Calculated properties

HSE06@PBE run on Be2C (Fm-3m) finished: calculated smallest direct gap = 5.101 eV
GW (G₀W₀@PBE) run on layered LiRhO2 (R-3m) finished: calculated smallest direct gap = 2.682 eV
r²SCAN run on Rb2SiF6 (Fm-3m) finished: calculated smallest direct gap = 8.320 eV
r²SCAN run on antifluorite Li2S (Fm-3m) finished: calculated smallest direct gap = 5.005 eV
DFT-LDA run on α-calcium fluoride, +1.5% (001) biaxial strain finished: calculated smallest direct gap = 7.278 eV; vs lab value: unstrained CaF2 (Fm-3m): smallest direct gap 12.1 eV (far-UV reflectance)
HSE06@PBE run on NaNCO (R3m), +1% (0001) biaxial strain finished: calculated smallest direct gap = 6.114 eV
PBE0@PBE run on fluorite-type SrCl2 (Fm-3m), -0.5% biaxial strain in the (110) plane finished: calculated smallest direct gap = 7.599 eV; vs lab value: unstrained SrCl2 (Fm-3m): band gap 7.5 eV
r²SCAN run on cubic boron arsenide, at 12 gigapascals finished: calculated smallest direct gap = 3.539 eV; vs lab value: BAs (zinc blende, F-43m) at ambient pressure: smallest direct gap 4.12 eV (300 K, spectroscopic ellipsometry)